Computed values

- CdOsF6 (R-3): r2SCAN magnetic moment per atom 0.00 μ_B/atom
- SrTaO2N (Pmc21): DD-r²SCANH with spin-orbit coupling smallest vertical gap relative to the band gap E$_g$, both from DD-r2SCANH 0.04 eV
- IrBe$_2$ (P6$_3$/mmc): PBE theoretical VBM–CBM gap 0.00 eV
- Mn$_2$BeAs$_2$ (P4$_2$/nmc): r2SCAN density ρ 4.99 g/cm^3, formation energy ΔE$_{cp}$ relative to the most competing phases 86 meV/atom, cohesive energy of the solid 3.48 eV/atom
- V$_2$F$_9$ (P1): r²SCAN+U formation enthalpy -2.85 eV/atom
- Ti$_2$TaC$_2$ (P6$_3$/mmc): r2SCAN magnetic moment per atom 0.14 μ_B/atom
- Li$_2$FeSiO$_4$ (Imma): r²SCAN+U formation enthalpy -2.44 eV/atom
- TiCoAl$_2$ (Cmcm): r2SCAN volume per atom 14.2 Å3/atom
- CsNaCuSb (Pbcm): HSE06 theoretical VBM–CBM gap 1.58 eV
- K$_2$MgSc$_2$S$_5$ (R3m): r²SCAN+rVV10 volume per atom 21.9 Å3/atom
- MgThN$_2$ (R$\bar{3}$m): HSE06+D3 theoretical minimum direct band gap 3.05 eV, density ρ 8.37 g/cm^3, formation energy ΔE$_{cp}$ relative to the most competing phases 113 meV/atom
- TlNbO$_3$ (R$\bar{3}$): r2SCAN formation enthalpy -2.33 eV/atom
- Na3NiF6 (P21/c): r²SCAN+U volume per atom 11.8 Å3/atom; vs expt.: volume 12.11 Å³/atom (diffraction)
- HfF4 (Cmcm): r2SCAN volume per atom 11.2 Å3/atom; vs expt.: HfF4 (C2/c): volume 11.89 Å³/atom (diffraction)
- B1 FeO: r2SCAN density ρ 6.16 g/cm^3, cohesive energy of the solid 4.97 eV/atom, electronic density of states at the Fermi level N(E$_F$) 0.583 per eV per atom; vs expt.: density 5.7 g/cm³ (wüstite), cohesive energy 4.8079 eV per atom (cubic, 0 K)
- Ba$_2$BeIrO$_6$ (P$\bar{3}$m1): r2SCAN volume per atom 13.6 Å3/atom